1. Ta2Ru3Al [P4/mmm]: HSE06 hybrid DFT atomic volume 14.8 Å³/atom
2. Ca1 S2 Sn1 [P4/mmm, No. 123], -1.5% biaxial strain in the (001) plane: B3LYP atomic volume 24.4 Å³/atom
3. Al1 Ga3 P3 Sb1 [R3m, No. 160]: HISS+SOC atomic volume 22.0 Å³/atom
4. W2B [I4/mcm]: SCAN+rVV10 atomic volume 12.1 Å³/atom [measured: volume 12.26 Å³/atom (diffraction)]
5. VSi2 [Fddd]: r2SCAN meta-GGA atomic volume 12.5 Å³/atom [measured: VSi2 (P6422): volume 12.82 Å³/atom (diffraction)]
6. Al1 O4 Ta1 [F4̄3m, No. 216]: OFR2 atomic volume 23.8 Å³/atom [measured: Al1 O4 Ta1 (C2/m): volume 11.73 Å³/atom (diffraction)]
7. P1 Sc2 [P4/nmm, No. 129]: r2SCAN+rVV10 atomic volume 18.4 Å³/atom
8. W3Fe5 [P4/mmm], at 1.5 GPa: MACE-MPA-0 (machine-learned potential) atomic volume 12.9 Å³/atom
9. Ba2Cu3AgO4 [C2/m]: PET-OMat-S (machine-learned potential) atomic volume 17.6 Å³/atom
10. O8 Zn2 Zr3 [C2/m, No. 12]: DFT (PBEsol) atomic volume 12.6 Å³/atom
11. O6 Sc1 Sr2 Ta1 [R3̄, No. 148]: DFT (PBEsol) atomic volume 12.9 Å³/atom
12. Si3 Sn1 [C2/m, No. 12]: DFT-LDA atomic volume 22.5 Å³/atom
13. tetragonal BiOBr [P4/nmm, No. 129]: PET-MAD-S 1.6+D3(BJ) (machine-learned potential) atomic volume 20.8 Å³/atom [measured: volume 20.64 Å³/atom (diffraction)]
14. Fe2 Pd1 Pt1 [P4/mmm, No. 123], +2.4% biaxial strain in the (001) plane: HISS (remark: doubtful: it relaxed to a cell whose proportions differ from the given one's by over 8%) atomic volume 15.0 Å³/atom
15. Ag1 Au2 Sr1 Zn2 [P3̄m1, No. 164]: r2SCAN meta-GGA atomic volume 20.7 Å³/atom
16. theta-MnN [I4/mmm, No. 139], +1.6% biaxial strain in the (001) plane: MACE-MPA-0 (machine-learned potential) atomic volume 9.3 Å³/atom
17. BaAuSi2Ge [I4mm]: OFR2 atomic volume 21.0 Å³/atom
18. Cr3 Fe1 Mo2 [R3̄m, No. 166]: OFR2 atomic volume 12.4 Å³/atom
19. Pd1 Pt3 [I4/mmm, No. 139]: rMS-RPBEl atomic volume 14.9 Å³/atom
20. AlLa2Y [P4mm]: r2SCAN meta-GGA atomic volume 31.1 Å³/atom
21. Cl4 In1 K2 Rb1 [P2/m, No. 10], -0.75% biaxial strain in the (001) plane: PET-OMat-S (machine-learned potential) atomic volume 33.8 Å³/atom
22. Hf6W3Pd2Au [Cmmm]: HSE06 hybrid DFT atomic volume 18.5 Å³/atom
23. La1 Ni1 Si1 Zn1 [R3m, No. 160]: HSE06 hybrid DFT atomic volume 19.0 Å³/atom
24. Zr2CuHg [P4/mmm]: HSE06 hybrid DFT atomic volume 19.2 Å³/atom